Computed values

* CdGaBr3 (space group Pnma): r2SCAN+rVV10 atomic volume 29 Å3/atom
* Ni6Pd5Ge6 (space group I4/mmm): DFT (r2SCAN) atomic volume 14 Å3/atom
* Zn3ScN3 (space group P63/mmc): DFT (r2SCAN) atomic volume 11 Å3/atom
* CuMg8Ni15O24 (space group Cm): r2SCAN+U atomic volume 9 Å3/atom
* CaPd3Be2 (space group P6/mmm): DFT (r2SCAN) atomic volume 15 Å3/atom
* Tl2CN2 (space group I4/mmm): r2SCAN+rVV10 atomic volume 20 Å3/atom
* Ti9Fe4Ir3Bi2 (space group Imm2): DFT (r2SCAN) atomic volume 16 Å3/atom
* Na2Mn13Ge3 (space group I4/mmm): DFT (r2SCAN) atomic volume 17 Å3/atom
* Mg8V15O29(BO3) (space group P1): r2SCAN+U atomic volume 11 Å3/atom
* Sb2Te3 (space group Pmma): r2SCAN+D4 atomic volume 34 Å3/atom [measured: Sb2Te3 (R-3m): volume 31.24 Å³/atom (diffraction)]
* Ru2Nb3O10 (space group P42/mnm): r2SCANh atomic volume 11 Å3/atom
* Gd2YO3ClF2 (space group P-3m1): r2SCAN+rVV10 atomic volume 16 Å3/atom
* Hf3Ni3Sb4 (space group I-43d): DFT (r2SCAN) atomic volume 18 Å3/atom
* Hf2ReIr (space group P4/mmm): DFT (r2SCAN) atomic volume 17 Å3/atom
* MnSc4Cr5ReO28 (space group P1): r2SCAN+rVV10 atomic volume 16 Å3/atom
* LaCuO3 (space group Pm-3m): r2SCAN+U atomic volume 11 Å3/atom [measured: LaCuO3 (P4/mmm): volume 11.59 Å³/atom (diffraction)]
* double perovskite Ba2YBiO6: r2SCAN+rVV10 atomic volume 16 Å3/atom [measured: volume 15.73 Å³/atom (diffraction)]
* La5Ge2Te2 (space group Cmce): r2SCAN+rVV10 atomic volume 31 Å3/atom
* Ti11Mo10Al59 (space group C2/m): DFT (r2SCAN) atomic volume 15 Å3/atom
* Nb2Ag2Hg7Pb5S4 (space group Pm): DFT (r2SCAN) atomic volume 25 Å3/atom
* CsNbWO5F2 (space group Pmn21): r2SCAN+rVV10 atomic volume 16 Å3/atom
* Lu16Zr15HO52(BO3) (space group Pm): DFT (r2SCAN) atomic volume 15 Å3/atom
* Y6In2HfN9 (space group P-31m): DFT (r2SCAN) atomic volume 14 Å3/atom
* La4O5Te (space group I-4): DFT (r2SCAN) atomic volume 20 Å3/atom